Simulation summary

In experiments on GeTe (R3m), the shear modulus is 23.4 GPa (ultrasonic pulse-echo time of flight) and the Young's modulus is 50.9 GPa (resonant ultrasound spectroscopy at room temperature). According to PET-OMAD-S (machine-learned potential), rhombohedral germanium monotelluride has a shear modulus (VRH average) of 27.26 GPa, an E_VRH of 66.71 GPa, an elastic stiffness constant C11 of 88.04 GPa, an elastic stiffness constant C12 of 20.23 GPa, an elastic stiffness constant C13 of 27.88 GPa and an elastic stiffness constant C33 of 46.52 GPa. At the PBE+D3(BJ) level, ZrPtSe4 (space group P2/m) (remark: doubtful) shows a shear modulus (VRH average) of 22.88 GPa, an E_VRH of 57.83 GPa and a ν_H of 0.264. According to PET-MAD-S 1.6 (machine-learned potential), Zn2C (space group Fm-3m) has a shear modulus (VRH average) of 72.69 GPa, an E_VRH of 187.9 GPa, an elastic stiffness constant C11 of 304.7 GPa, an elastic stiffness constant C12 of 74.38 GPa, an elastic stiffness constant C44 of 52.94 GPa and a ν_H of 0.293. According to PET-MAD-S 1.6 (machine-learned potential), InGaAl2Sb4 (space group Cm) has a shear modulus (VRH average) of 24.80 GPa and an E_VRH of 63.37 GPa. According to PET-OMat-S (machine-learned potential), HfMn6Ga6 (space group P6/mmm) has a shear modulus (VRH average) of 64.11 GPa, an E_VRH of 160.8 GPa, an elastic stiffness constant C11 of 182.7 GPa, an elastic stiffness constant C12 of 78.64 GPa, an elastic stiffness constant C13 of 49.60 GPa and an elastic stiffness constant C33 of 263.4 GPa. According to MACE-MPA-0 (machine-learned potential), rhombohedral CsGeCl3 (space group R3m) (on the lattice of CsGeBr3) has a shear modulus (VRH average) of 3.43 GPa, an E_VRH of 8.47 GPa, an elastic stiffness constant C11 of 10.34 GPa, an elastic stiffness constant C12 of 2.69 GPa, an elastic stiffness constant C13 of 3.28 GPa and an elastic stiffness constant C33 of 9.09 GPa. According to PET-OMAD-S (machine-learned potential), Al3Ga3WO12 (space group R3) has a shear modulus (VRH average) of 98.30 GPa, an E_VRH of 255.6 GPa, an elastic stiffness constant C11 of 335.4 GPa, an elastic stiffness constant C12 of 134.7 GPa, an elastic stiffness constant C13 of 164.0 GPa and an elastic stiffness constant C33 of 324.8 GPa. According to PET-MAD-S 1.6+D3(BJ) (machine-learned potential), TiSn2S4Se2 (space group P3m1) has a shear modulus (VRH average) of 23.44 GPa, an E_VRH of 58.74 GPa, an elastic stiffness constant C11 of 126.3 GPa, an elastic stiffness constant C12 of 37.54 GPa, an elastic stiffness constant C13 of 12.26 GPa and an elastic stiffness constant C33 of 41.33 GPa. According to MACE-MPA-0 (machine-learned potential), MgHgZn2O4 (space group P3m1) has a shear modulus (VRH average) of 16.85 GPa, an E_VRH of 47.93 GPa, an elastic stiffness constant C11 of 140.9 GPa, an elastic stiffness constant C12 of 81.36 GPa, an elastic stiffness constant C13 of 77.56 GPa and an elastic stiffness constant C33 of 176.5 GPa. According to PBE+D3(BJ), Bi2O2BrI (space group P4mm) has a shear modulus (VRH average) of 23.57 GPa, an E_VRH of 58.44 GPa, an elastic stiffness constant C11 of 109.6 GPa, an elastic stiffness constant C12 of 48.77 GPa and an elastic stiffness constant C13 of 19.68 GPa. At the MACE-MPA-0 (machine-learned potential) level, Ga3In2N5 (space group R-3m) shows a shear modulus (VRH average) of 95.60 GPa, an E_VRH of 245.2 GPa, an elastic stiffness constant C11 of 329.7 GPa, an elastic stiffness constant C12 of 134.5 GPa, an elastic stiffness constant C13 of 96.19 GPa and an elastic stiffness constant C33 of 379.8 GPa. At the PET-OMat-S (machine-learned potential) level, W3AlC2 (space group P63/mmc) shows a shear modulus (VRH average) of 100.8 GPa, an E_VRH of 264.2 GPa, an elastic stiffness constant C11 of 357.6 GPa, an elastic stiffness constant C12 of 140.2 GPa, an elastic stiffness constant C13 of 192.1 GPa and an elastic stiffness constant C33 of 326.7 GPa. According to SevenNet-l3i5 (machine-learned potential), Cr2HfCN2 (space group I4/mmm) (remark: not the ground state) has a shear modulus (VRH average) of 135.1 GPa, an E_VRH of 348.0 GPa, an elastic stiffness constant C11 of 445.2 GPa, an elastic stiffness constant C12 of 249.2 GPa, an elastic stiffness constant C13 of 131.8 GPa and an elastic stiffness constant C33 of 550.9 GPa. According to PET-MAD-S 1.6 (machine-learned potential), Ag3Bi2ScSe6 (space group P-3m1) has a shear modulus (VRH average) of 19.53 GPa, an E_VRH of 52.94 GPa, an elastic stiffness constant C11 of 98.49 GPa, an elastic stiffness constant C12 of 47.20 GPa, an elastic stiffness constant C13 of 46.09 GPa and an elastic stiffness constant C33 of 76.48 GPa. When Si (Fd-3m) is measured, the shear modulus is 64.1 GPa, the Young's modulus is 163 GPa (single crystal, listed for {111} crack plane), the C11 is 165.7 GPa (single crystal, 293 K, ultrasonic), the C12 is 63.94 GPa (300 K) and the C44 is 79.51 GPa (300 K). According to WC, silicon has a shear modulus (VRH average) of 59.70 GPa, an E_VRH of 146.9 GPa, an elastic stiffness constant C11 of 151.1 GPa, an elastic stiffness constant C12 of 60.54 GPa and an elastic stiffness constant C44 of 71.83 GPa. According to PET-OMat-S+D3(BJ) (machine-learned potential), Hg4ZnS2Se3 (space group Imm2) has a shear modulus (VRH average) of 15.16 GPa and an E_VRH of 41.47 GPa. According to PBEsol, CsO3Cl (space group R3m) has a shear modulus (VRH average) of 8.20 GPa, an E_VRH of 20.85 GPa, an elastic stiffness constant C11 of 32.82 GPa, an elastic stiffness constant C12 of 12.23 GPa and an elastic stiffness constant C13 of 10.16 GPa. According to PBE+D3(BJ), RbSrBr2I (space group P4/mmm) has a shear modulus (VRH average) of 8.00 GPa, an E_VRH of 20.82 GPa, an elastic stiffness constant C11 of 45.13 GPa, an elastic stiffness constant C12 of 5.36 GPa and an elastic stiffness constant C13 of 4.37 GPa. At the PBEsol level, OsSnO (space group Pmn21) shows a shear modulus (VRH average) of 42.24 GPa, an E_VRH of 106.8 GPa, a ν_H of 0.264, a longitudinal wave velocity of the polycrystalline aggregate of 3.369 km s⁻¹, a transverse acoustic velocity v_T in polycrystalline form of 1.908 km s⁻¹ and a Θ_D (elastic) of 253.3 K. At the PET-OMAD-S+D3(BJ) (machine-learned potential) level, Y2In3Al2N7 (space group R3m) shows a shear modulus (VRH average) of 101.2 GPa, an E_VRH of 258.3 GPa, an elastic stiffness constant C11 of 333.6 GPa, an elastic stiffness constant C12 of 141.4 GPa, an elastic stiffness constant C13 of 100.9 GPa and an elastic stiffness constant C33 of 378.0 GPa. At the LDA level, Ga2AlAsSb2 (space group P3m1) (remark: doubtful) shows a shear modulus (VRH average) of 32.92 GPa, an E_VRH of 83.45 GPa, an elastic stiffness constant C11 of 105.9 GPa, an elastic stiffness constant C12 of 41.72 GPa, an elastic stiffness constant C13 of 30.45 GPa and an elastic stiffness constant C33 of 121.4 GPa. Experimentally, Te (P3221) has a shear modulus of 16 GPa (trigonal), a Young's modulus of 43 GPa (trigonal) and a Poisson's ratio of 0.33 (hexagonal). At the LDA level, trigonal tellurium (space group P3_221) shows a shear modulus (VRH average) of 23.97 GPa, an E_VRH of 60.97 GPa, a total-energy difference E − E_P3121 of 0.00 meV/atom and a ν_H of 0.272. At the PET-OMat-S (machine-learned potential) level, Pd5Pb3 (space group Pbam) shows a shear modulus (VRH average) of 13.48 GPa, an E_VRH of 38.12 GPa, a ν_H of 0.413, a longitudinal wave velocity of the polycrystalline aggregate of 2.728 km s⁻¹, a transverse acoustic velocity v_T in polycrystalline form of 1.048 km s⁻¹ and a Θ_D (elastic) of 131.5 K. At the MACE-MPA-0 (machine-learned potential) level, PbSrRu2O6 (space group Amm2) shows a shear modulus (VRH average) of 50.67 GPa, an E_VRH of 133.7 GPa, a ν_H of 0.319, a longitudinal wave velocity of the polycrystalline aggregate of 4.957 km s⁻¹, a transverse acoustic velocity v_T in polycrystalline form of 2.554 km s⁻¹ and a Θ_D (elastic) of 365.2 K.